Simulation summary

formula; symmetry; method; modulus of rigidity (G) [GPa]; modulus of elasticity [GPa]; observed
La4Ir3Ge; No. 25; r²SCAN; 20; 55; -
La3Au3Sb4; No. 220; r2SCAN+rVV10; 43; 109; -
Y2Mo3Ge4; No. 14; r²SCAN; 90; 226; -
SbS2; No. 4; r2SCAN+rVV10; 17; 39; -
Ba3Fe3SbSi2O14; P321; r²SCAN; 39; 103; -
Ti4CdC3; No. 194; r²SCAN; 107; 263; -
TbMn4Al8; I4/mmm; r²SCAN; 83; 193; -
Co3Pd4; No. 12; PBEsol; 76; 204; -
Tb5Ga2Bi2; No. 64; PBEsol; 24; 63; -
ScPdBC; No. 129; r²SCAN; 82; 212; -
ScNb3O9; No. 11; r²SCAN; 57; 152; -
FeZrSbO6; No. 149; r²SCAN; 102; 262; -
Ag2AlBS4; No. 82; r2SCAN+rVV10; 20; 56; -
Ba2SmSbO6; No. 225; r²SCAN; 77; 196; -
RuZn5; No. 71; r²SCAN; 68; 175; -
stannite Cu2CdSiTe4; -; r2SCAN+rVV10; 24; 62; -
Ti3SnO; Cmcm; r²SCAN; 48; 130; -
Sc3GeN; P4/mbm; PBEsol; 77; 191; -
Li2NiO3; No. 12; r2SCAN+U; 92; 224; -
ScTiO; No. 129; PBEsol; 85; 215; -
Th3Si2; No. 127; r²SCAN; 52; 132; -
Li2Ni2N; P4/mmm; r²SCAN; 58; 148; -
Dy2CdTe4; No. 227; r2SCAN+rVV10; 14; 39; -
TiCu3Al2; No. 194; r²SCAN; 67; 174; -
B2 VFe; -; r²SCAN; 94; 221; shear modulus 65.6 GPa (ultrasonic pulse-echo)
Hf2Pd2Au; No. 139; r²SCAN; 56; 152; -
InTe; Pm-3m; r2SCAN+rVV10; 6; 18; -
Hf2CuGe4; No. 63; LDA; 86; 214; -
Sc3PbC; No. 221; r2SCAN+rVV10; 86; 203; -
Mn2TeO6; No. 136; r²SCAN; 77; 203; -
K2CuAs; No. 63; r2SCAN+rVV10; 12; 31; -
Zr2Si; No. 140; PBEsol; 93; 226; -